PdSi₂ in Fm3̄m, no. 225
functional: DFT-PBEsol
V/N: 15.9 Å3/atom

Zn₂CaAs₂ in P4/nmm, no. 129, using the CaCu₂As₂ cell parameters
functional: DFT-HSE06
remark: doubtful
average DOS within approximately ±0.2 eV of the Fermi level: 0.455 states/eV per atom

USb2 in P4/nmm, +1.5% uniaxial strain along [100]
functional: DFT-PBEsol
lattice constant c: 8.494 Å
crystallographic density Dx: 10.38 g/cm³
mean distance to the closest neighbouring atom: 3.054 Å
minimum distance from Sb to its nearest neighbors: 3.012 Å
longest center-to-vertex distance in the Sb coordination polyhedron: 3.217 Å
average Poisson strain: -0.609 %
observed: unstrained USb2 (P4/nmm): a = 4.272, c = 8.741 Å (X-ray powder diffraction); unstrained USb2 (tetragonal, P4/nmm): density 10.04 g/cm³

Pt₃Fe₃Mn₂ in R3m, no. 160, 6 GPa
functional: DFT-PBEsol
remark: doubtful: the run may have ended in a false, metastable or unconverged electronic or spin state
lattice parameter a: 2.684 Å
lattice constant c: 50.25 Å
crystallographic density Dx: 13.71 g/cm³
mean distance to the closest neighbouring atom: 2.570 Å
minimum distance from Pt to its nearest neighbors: 2.621 Å
longest center-to-vertex distance in the Pt coordination polyhedron: 2.684 Å

InRhIrTi in I4̄m2, no. 119
functional: DFT-PBEsol
average DOS within approximately ±0.2 eV of the Fermi level: 0.302 states/eV per atom
Fermi-surface average of vF: 6.331 10⁵ m/s

Mg₃HgS₃Te in R3m, no. 160, using the HgCd₃S₃Te cell parameters
functional: PET-OMat-S (machine-learned potential)
C44: 15.47 GPa
ν (Hill average): 0.271
longitudinal wave velocity of the polycrystalline aggregate: 3.840 km/s
polycrystalline transverse sound velocity: 2.151 km/s
Debye temperature from elastic constants: 233.0 K

FeS in P6̄m2, no. 187
functional: PET-OMat-S (machine-learned potential)
remark: not the ground state
V/N: 13.7 Å3/atom
observed: FeS (P-62c): volume 15.10 Å³/atom (diffraction)

Ga₂Co₂Yb in I4/mmm, no. 139, ε_biax = -3% in the (001) plane, all other strains zero
functional: mBEEF
average DOS within approximately ±0.2 eV of the Fermi level: 0.547 states/eV per atom
total energy per atom referenced to zero strain: 24.42 meV per atom
average in-plane stress (tensile positive): -6.325 GPa

Sc₄Sb₃Se in Cmmm, no. 65, (001) plane strained biaxially by +0.5%
functional: DFT-r2SCAN
calculated band gap Eg: 0.00 eV

WTeO₆ in Cmmm, no. 65
functional: DFT-PBEsol
V/N: 14.8 Å3/atom

Au₄Ti in C2/m, no. 12
functional: DFT (LDA)
remark: doubtful: it includes the strain energy of another functional's geometry
energy relative to the I4/m phase: 60.90 meV per atom

Zn₄FeSc₂Ge₂ in I4/mmm, no. 139, opposite spins on successive (101) layers
functional: DFT-HSE06
magnetic moment per atom: 0.00 μB per atom